Simulation summary

r2SCAN+D3(BJ) predicts that triclinic CH$_{3}$N$_{3}$O$_{2}$S (P$\bar{1}$) (pressure: 1 GPa) has a lattice constant a of 5.515 Å, a lattice constant b of 5.773 Å, a lattice constant c of 7.330 Å, a density of 1.928 g/cm³, a mean distance to the nearest neighbour of 1.213 Å and a shortest distance from O to its first shell of neighbours of 1.433 Å. When CH3N3O2S (P-1) is measured, a = 5.624, b = 5.95, c = 7.633 Å (single crystal, 120 K, single-crystal X-ray diffraction, on the paper's own axes).

r²SCAN gives Y3C (R-3m) (at 1.5 GPa) a lattice constant a of 3.572 Å, a lattice constant c of 27.27 Å, a density of 4.607 g/cm³, a mean distance to the nearest neighbour of 2.742 Å, a shortest distance from Y to its first shell of neighbours of 2.465 Å and a longest distance from Y to its first shell of neighbours of 3.803 Å.

r²SCAN gives tetragonal TiAuIn$_{2}$ (P4/mmm) a lattice constant a of 4.327 Å, a lattice constant c of 4.098 Å, a density of 10.27 g/cm³ and a mean distance to the nearest neighbour of 2.980 Å.

r²SCAN gives orthorhombic YSc$_{2}$AlN$_{4}$ (Pmmm) a lattice constant a of 3.150 Å, a lattice constant b of 4.624 Å, a lattice constant c of 6.337 Å, a density of 4.710 g/cm³ and a mean distance to the nearest neighbour of 2.182 Å.

HSE predicts that AgCdGaTe3 (P1) (Cm order with 71% unlike pairs) has a lattice constant a of 4.458 Å, a lattice constant b of 6.480 Å, a lattice constant c of 7.793 Å, a density of 5.748 g/cm³ and a mean distance to the nearest neighbour of 2.682 Å.

GGA-PBEsol gives monoclinic ordered LaTa$_{0.5}$Nb$_{0.5}$O$_{4}$ (C2) a lattice constant a of 7.199 Å, a lattice constant b of 11.38 Å, a lattice constant c of 5.130 Å, a density of 6.969 g/cm³, a mean distance to the nearest neighbour of 1.976 Å and a β of the conventional cell of 129.6 °.

r²SCAN predicts that B2 cadmium(II) oxide (pressure: 3 GPa) has a lattice constant a of 2.882 Å, a density of 8.910 g/cm³, a mean distance to the nearest neighbour of 2.496 Å, a shortest distance from Cd to its first shell of neighbours of 2.496 Å, a longest distance from Cd to its first shell of neighbours of 2.496 Å and a change in volume of -1.862 %. In the lab, CdO (rock-salt, Fm-3m) at ambient pressure shows a density of 8.15 g/cm³.

r2SCAN+D3(BJ) predicts that monoclinic CBr4 (C2/c) (at 4 GPa) has a lattice constant a of 19.71 Å, a lattice constant b of 10.91 Å, a lattice constant c of 19.29 Å, a density of 4.610 g/cm³, a mean distance to the nearest neighbour of 1.932 Å and a shortest distance from C to its first shell of neighbours of 1.927 Å. Measurements on CBr4 (C2/c) at ambient pressure find a density of 3.42 g/cm³.

r²SCAN gives Sc3Se2S (Immm) a lattice constant a of 3.811 Å, a lattice constant b of 5.351 Å, a lattice constant c of 11.54 Å, a density of 4.585 g/cm³ and a mean distance to the nearest neighbour of 2.613 Å.

r²SCAN predicts that rhombohedral TiIn$_{2}$AlO$_{6}$ (R3) has a lattice constant a of 5.254 Å, a lattice constant c of 13.75 Å, a density of 6.071 g/cm³, a mean distance to the nearest neighbour of 1.978 Å, a shortest distance from In to its first shell of neighbours of 2.122 Å and a longest distance from In to its first shell of neighbours of 2.309 Å.

r²SCAN predicts that orthorhombic Ni$_{5}$B$_{2}$ (Cmmm) (spin-unpolarized) has a lattice constant a of 3.032 Å, a lattice constant b of 15.10 Å, a lattice constant c of 2.766 Å, a density of 8.266 g/cm³ and a mean distance to the nearest neighbour of 2.038 Å.

r2SCAN+D3(BJ) gives monoclinic C$_{4}$H$_{10}$F$_{4}$GeS$_{2}$ (P2$_{1}$/c) (pressure: 1.5 GPa) a lattice constant a of 6.790 Å, a lattice constant c of 11.51 Å, a density of 2.324 g/cm³, a mean distance to the nearest neighbour of 1.319 Å, a shortest distance from C to its first shell of neighbours of 1.082 Å and a longest distance from C to its first shell of neighbours of 1.090 Å. Experimentally, C4H10F4GeS2 (P21/c) has a = 7.115, b = 11.182 Å (single crystal, 120 K, single-crystal X-ray diffraction, on the paper's own axes).

r²SCAN predicts that MgScIr4 (F-43m) has a lattice constant a of 7.336 Å, a density of 14.10 g/cm³, a mean distance to the nearest neighbour of 2.741 Å, a shortest distance from Ir to its first shell of neighbours of 2.590 Å and a longest distance from Ir to its first shell of neighbours of 2.597 Å.

GGA-PBEsol predicts that monoclinic BaSF$_{6}$ (C2) has a lattice constant a of 6.697 Å, a lattice constant b of 6.726 Å, a lattice constant c of 5.986 Å, a density of 3.715 g/cm³, a mean distance to the nearest neighbour of 1.943 Å and a β of the conventional cell of 110.0 °.

r²SCAN predicts that monoclinic InB$_{3}$NP$_{3}$ (Pm) (pressure: 12 GPa) has a lattice constant a of 4.994 Å, a lattice constant b of 2.840 Å, a lattice constant c of 7.537 Å, a density of 4.537 g/cm³, a mean distance to the nearest neighbour of 1.842 Å and a shortest distance from N to its first shell of neighbours of 1.521 Å.

r²SCAN gives Sc3SiN2 (P63/mmc) (at 6 GPa) a lattice constant a of 3.173 Å, a lattice constant c of 18.42 Å, a density of 3.948 g/cm³, a mean distance to the nearest neighbour of 2.294 Å and a mean distance from the Si site to its 12 nearest neighbours of 2.983 Å.